Calculated properties

| crystal | space group | case | theory | remark | volume [Å³ per atom] | observed |
|---|---|---|---|---|---|---|
| C8H8Fe2N8O4S2 | #2 | at 0.5 GPa | rVV10 | doubtful: the cell isn't fully relaxed | 11.8 | C8H8Fe2N8O4S2 (P-1) at ambient pressure: volume = 12.20 Å³/atom (183 K, diffraction) |
| Ba6SiGeO2 | #121 | +1.5% uniaxial strain along [110] | PBEsol | - | 29.8 | - |
| CGeSi3 | #12 | - | SOGGA11 | - | 16.1 | - |
| CaZnCdTeO6 | #146 | - | r2SCAN | - | 12.5 | - |
| In7GaTe3Se5 | P3m1 | +3% biaxial strain in the (0001) plane | r2SCAN+D3(BJ) | - | 32.5 | - |
| In4AlN5 | #8 | -0.5% biaxial strain in the (001) plane | PBEsol | - | 14.3 | - |
| stannite-type Cu2CdSiTe4 | - | +1.2% biaxial strain in the (110) plane | PBEsol | - | 27.8 | - |
| RbKBrI | #123 | -0.8% biaxial strain in the (110) plane | PBEsol | - | 41.5 | - |
| MgGa2SiO6 | #146 | - | PBEsol | - | 9.2 | - |
| CoNiIn12 | #139 | +0.75% biaxial strain in the (110) plane | r2SCAN | - | 23.4 | - |
| Si5Se6 | #12 | - | r2SCAN | - | 20.9 | - |
| Hf3CoNi2Si3 | #156 | +3% uniaxial strain along [0001] | r2SCAN | - | 16.3 | - |
| CoNiCu3Al5 | #8 | - | PET-OMat-S (machine-learned potential) | - | 13.4 | - |
| AgZnIn2 | #166 | +1.2% biaxial strain in the (0001) plane | r2SCAN | - | 20.9 | - |
| Ag2CdSiSe4 | #121 | - | r2SCAN | - | 25.7 | - |
| Ga4AlBAs6 | #156 | -1% biaxial strain in the (11-20) plane | HSE06 | - | 21.0 | - |
| Hf5Bi4 | #87 | -1.6% biaxial strain in the (001) plane | PBEsol | - | 24.8 | - |
| La3IrCuNiAl3 | #189 | - | r2SCAN | - | 20.9 | - |
| C2H10BN | #14 | - | HSE06+D3 | - | 8.1 | - |
| ZrCuAl | #74 | - | r2SCAN | - | 16.2 | - |
| KCdCO3H | #187 | - | PBEsol | - | 13.2 | - |
| ZnWO4 | P1 | - | HSE06 | - | 11.8 | ZnWO4 (P2/c): volume = 11.03 Å³/atom (diffraction) |
| Ba2GeSe4 | #11 | - | PET-OMAD-S (machine-learned potential) | - | 30.1 | volume = 30.72 Å³/atom (diffraction) |
| SrGaB2O6 | #148 | - | PBEsol | - | 11.3 | - |
| K2Cd2STeSe | Cm | +0.75% biaxial strain in the (001) plane | HSE06 | - | 32.5 | - |
| Li2Ti7Nb6O30 | #143 | - | HSE06 | - | 11.8 | - |
| Ti5Hf | #38 | - | PBEsol | - | 17.5 | - |
| Sr4PdAu3 | Pmm2 | +1.5% uniaxial strain along [001] | MACE-MPA-0 (machine-learned potential) | - | 29.9 | - |
| ZrSiO4 | #65 | - | rigid-ion Morse (force field) | - | 10.5 | ZrSiO4 (I41/amd): volume = 10.99 Å³/atom (diffraction) |
| Xe | #229 | at 4.5 GPa | PET-OMAD-S+D3(BJ) (machine-learned potential) | - | 37.9 | - |
| SrCaF4 | P4/mmm | -2% biaxial strain in the (001) plane | PBEsol | - | 14.2 | - |
| Na2N2F | #12 | - | PET-MAD-S 1.6 (machine-learned potential) | - | 12.5 | - |